Calculated properties

r²SCAN run on CaAg₂Se₄ (I4₁/a, No. 88), at 1 GPa finished: a = 7.367 angstrom, unit cell dimension c = 12.41 angstrom, volumetric mass density = 5.636 g/cm3, average nearest-neighbor distance = 2.570 angstrom
r²SCAN run on Ni₃Sb₂ (Ibam, No. 72) finished: a = 6.125 angstrom, b lattice parameter = 10.40 angstrom, unit cell dimension c = 4.936 angstrom, volumetric mass density = 8.863 g/cm3, average nearest-neighbor distance = 2.499 angstrom, shortest Ni–neighbor distance in the first coordination shell = 2.468 angstrom
r²SCAN run on UBi₂O₆ (P3̄m1, No. 164), biaxial ε_∥ = +3%, (0001) plane finished: a = 4.018 angstrom, unit cell dimension c = 9.204 angstrom, volumetric mass density = 9.703 g/cm3, average nearest-neighbor distance = 2.194 angstrom, shortest U–neighbor distance in the first coordination shell = 1.959 angstrom, first-shell U bond distance (max.) = 1.959 angstrom
r²SCAN run on Hf2TiSiO8 (P2/m) finished: a = 4.602 angstrom, b lattice parameter = 3.035 angstrom, unit cell dimension c = 9.242 angstrom, volumetric mass density = 7.218 g/cm3, average nearest-neighbor distance = 1.911 angstrom, angle between the a and c axes of the conventional cell = 91.36 degrees
r²SCAN run on HfTiV₂Ge₂ (I4mm, No. 107) finished: a = 3.650 angstrom, unit cell dimension c = 14.18 angstrom, volumetric mass density = 8.323 g/cm3, average nearest-neighbor distance = 2.616 angstrom
HSE06+D3 run on In2GaSe2S (P3m1), at 1 GPa (remark: doubtful: the cell may not be fully relaxed) finished: a = 3.851 angstrom, volumetric mass density = 5.187 g/cm3, average nearest-neighbor distance = 2.528 angstrom, shortest S–neighbor distance in the first coordination shell = 2.504 angstrom, first-shell S bond distance (max.) = 2.507 angstrom, dilatation ΔV/V = -4.330 %
HSE06 run on Al₂SSe₂ (Cc, No. 9), uniaxially strained by +0.5% along [001] finished: a = 11.70 angstrom, b lattice parameter = 6.640 angstrom, unit cell dimension c = 7.388 angstrom, volumetric mass density = 3.309 g/cm3, average nearest-neighbor distance = 2.279 angstrom, shortest Al–neighbor distance in the first coordination shell = 2.181 angstrom
HSE06 run on CdZnGe₂As₄ (I4̄, No. 82), uniaxially strained by +1.6% along [001] finished: a = 5.803 angstrom, unit cell dimension c = 11.47 angstrom, volumetric mass density = 5.352 g/cm3, average nearest-neighbor distance = 2.475 angstrom, shortest Cd–neighbor distance in the first coordination shell = 2.624 angstrom, first-shell Cd bond distance (max.) = 2.624 angstrom
PBEsol run on Rh₇Co (I4/mmm, No. 139) finished: a = 5.310 angstrom, unit cell dimension c = 7.484 angstrom, volumetric mass density = 12.26 g/cm3, average nearest-neighbor distance = 2.651 angstrom
r²SCAN run on V5Ni (P63/mmc) finished: a = 4.771 angstrom, unit cell dimension c = 7.961 angstrom, volumetric mass density = 6.631 g/cm3, average nearest-neighbor distance = 2.492 angstrom, shortest V–neighbor distance in the first coordination shell = 2.319 angstrom, first-shell V bond distance (max.) = 3.101 angstrom
r²SCAN run on Ba₂YbTaO₆ (Fm3̄m, No. 225) finished: a = 8.383 angstrom, volumetric mass density = 8.171 g/cm3, average nearest-neighbor distance = 2.211 angstrom [observed: a = 8.39 Å (diffraction)]
HSE06 run on Cd₃Zn₃Se₅Te (P3m1, No. 156) finished: a = 4.233 angstrom, unit cell dimension c = 20.89 angstrom, volumetric mass density = 5.408 g/cm3, average nearest-neighbor distance = 2.543 angstrom, shortest Se–neighbor distance in the first coordination shell = 2.462 angstrom, first-shell Se bond distance (max.) = 2.658 angstrom
r²SCAN run on LaCrCl2F4 (I4/mmm), no spin finished: a = 5.941 angstrom, unit cell dimension c = 10.24 angstrom, volumetric mass density = 3.104 g/cm3, average nearest-neighbor distance = 2.046 angstrom
r²SCAN run on Nb₄W₅ (I4/mmm, No. 139), uniaxially strained by +2.4% along [110] finished: a = 9.735 angstrom, unit cell dimension c = 3.195 angstrom, volumetric mass density = 14.17 g/cm3, average nearest-neighbor distance = 2.739 angstrom, shortest Nb–neighbor distance in the first coordination shell = 2.730 angstrom, first-shell Nb bond distance (max.) = 3.357 angstrom
r²SCAN run on Zr₃PdNiCuAl₃ (P6̄, No. 174), biaxial ε_∥ = +0.75%, (112̄0) plane finished: a = 6.679 angstrom, unit cell dimension c = 3.942 angstrom, volumetric mass density = 6.406 g/cm3, average nearest-neighbor distance = 2.600 angstrom, shortest Zr–neighbor distance in the first coordination shell = 2.694 angstrom, first-shell Zr bond distance (max.) = 3.114 angstrom
r2SCAN+D3(BJ) run on C₁₂H₆N₂O₂S₂ (P2₁/c, No. 14), at 2 GPa finished: a = 7.822 angstrom, b lattice parameter = 4.533 angstrom, unit cell dimension c = 15.29 angstrom, volumetric mass density = 1.862 g/cm3, average nearest-neighbor distance = 1.224 angstrom, shortest H–neighbor distance in the first coordination shell = 1.029 angstrom [observed: C12H6N2O2S2 (P21/c): a = 8.236 Å (single crystal, 171 K, single-crystal X-ray diffraction, on the paper's own axes)]
HSE06+D3 run on Si₂H₂Cl₄ (P2₁/c, No. 14), at 2 GPa finished: a = 6.860 angstrom, b lattice parameter = 6.175 angstrom, unit cell dimension c = 8.076 angstrom, volumetric mass density = 2.018 g/cm3, average nearest-neighbor distance = 1.752 angstrom, shortest Si–neighbor distance in the first coordination shell = 1.468 angstrom
r²SCAN run on CuAlF₄ (P4̄3m, No. 215), at 6 GPa finished: a = 4.223 angstrom, volumetric mass density = 3.670 g/cm3, average nearest-neighbor distance = 1.720 angstrom, shortest Al–neighbor distance in the first coordination shell = 1.666 angstrom, first-shell Al bond distance (max.) = 1.666 angstrom, dilatation ΔV/V = -7.302 %
HSE06 run on Ba₂VO₃H (Immm, No. 71), at 3 GPa finished: a = 3.833 angstrom, b lattice parameter = 3.981 angstrom, unit cell dimension c = 13.24 angstrom, volumetric mass density = 6.158 g/cm3, average nearest-neighbor distance = 2.169 angstrom, shortest V–neighbor distance in the first coordination shell = 1.916 angstrom
r²SCAN run on Pu2C3-type Y₂C₃ finished: a = 8.243 angstrom, volumetric mass density = 5.072 g/cm3, average nearest-neighbor distance = 1.803 angstrom, first-shell Y bond distance (max.) = 2.817 angstrom [observed: a = 8.226 Å (Pu2C3 type), density = 5.09 g/cm³ (Pu2C3 type, X-ray density; prepared at 70 kbar, 1300 C, X-ray diffraction)]
HSE06 run on MgIn₂Se₄ (I4̄, No. 82) finished: a = 5.894 angstrom, unit cell dimension c = 11.67 angstrom, volumetric mass density = 4.667 g/cm3, average nearest-neighbor distance = 2.591 angstrom
r²SCAN run on Cu₄Al (P2₁3, No. 198) finished: a = 6.250 angstrom, volumetric mass density = 7.649 g/cm3, average nearest-neighbor distance = 2.448 angstrom, shortest Al–neighbor distance in the first coordination shell = 2.358 angstrom, first-shell Al bond distance (max.) = 2.648 angstrom
r²SCAN run on Mn₂Pd₃Ge (P3̄m1, No. 164), at 6 GPa finished: a = 4.326 angstrom, unit cell dimension c = 5.320 angstrom, volumetric mass density = 9.665 g/cm3, average nearest-neighbor distance = 2.648 angstrom, mean distance d_avg of the 8 nearest atoms from the Pd site = 2.653 angstrom
r²SCAN run on Y₃Ni₄As₄ (Immm, No. 71) finished: a = 3.951 angstrom, b lattice parameter = 4.012 angstrom, unit cell dimension c = 23.70 angstrom, volumetric mass density = 7.083 g/cm3, average nearest-neighbor distance = 2.487 angstrom
r²SCAN run on Mo₂WRu₄Co (C2/m, No. 12), at 2.5 GPa finished: a = 7.535 angstrom, b lattice parameter = 7.694 angstrom, unit cell dimension c = 5.360 angstrom, volumetric mass density = 12.56 g/cm3, average nearest-neighbor distance = 2.680 angstrom, shortest Ru–neighbor distance in the first coordination shell = 2.680 angstrom
PBEsol run on weberite-type Gd₃NbO₇ (C222₁, No. 20), at 10 GPa finished: a = 7.257 angstrom, b lattice parameter = 10.37 angstrom, unit cell dimension c = 7.415 angstrom, volumetric mass density = 8.053 g/cm3, average nearest-neighbor distance = 2.074 angstrom, shortest Gd–neighbor distance in the first coordination shell = 2.192 angstrom
PBEsol run on MoRu₅Si₄ (P4/mmm, No. 123) finished: a = 2.884 angstrom, unit cell dimension c = 15.25 angstrom, volumetric mass density = 9.340 g/cm3, average nearest-neighbor distance = 2.505 angstrom
HSE06+D3 run on CuNCO (P2₁/m, No. 11), biaxial ε_∥ = +1.5%, (001) plane finished: a = 3.565 angstrom, b lattice parameter = 5.771 angstrom, unit cell dimension c = 5.746 angstrom, volumetric mass density = 2.970 g/cm3, average nearest-neighbor distance = 1.357 angstrom, shortest O–neighbor distance in the first coordination shell = 1.179 angstrom
r2SCAN+rVV10 run on GeSb₄Se₇ (P3̄m1, No. 164) finished: a = 4.019 angstrom, unit cell dimension c = 22.53 angstrom, volumetric mass density = 5.861 g/cm3, average nearest-neighbor distance = 2.812 angstrom, shortest Sb–neighbor distance in the first coordination shell = 2.788 angstrom, first-shell Sb bond distance (max.) = 2.998 angstrom
r²SCAN run on Hg3Ni4Si (P4/mmm), at 9 GPa finished: a = 2.839 angstrom, unit cell dimension c = 13.37 angstrom, average nearest-neighbor distance = 2.555 angstrom, mean distance d_avg of the 12 nearest atoms from the Hg site = 2.752 angstrom
HSE06 run on Mg₃Hg₂STe₄ (R3m, No. 160), uniaxially strained by +2% along [11̄00] finished: a = 4.555 angstrom, unit cell dimension c = 54.82 angstrom, volumetric mass density = 5.217 g/cm3, average nearest-neighbor distance = 2.729 angstrom, shortest Te–neighbor distance in the first coordination shell = 2.769 angstrom, first-shell Te bond distance (max.) = 2.835 angstrom
r2SCAN+rVV10 run on ScGe₃BiTe₆ (R3m, No. 160), at 2 GPa finished: a = 4.124 angstrom, unit cell dimension c = 62.93 angstrom, volumetric mass density = 6.650 g/cm3, average nearest-neighbor distance = 2.850 angstrom, shortest Ge–neighbor distance in the first coordination shell = 2.764 angstrom, first-shell Ge bond distance (max.) = 2.793 angstrom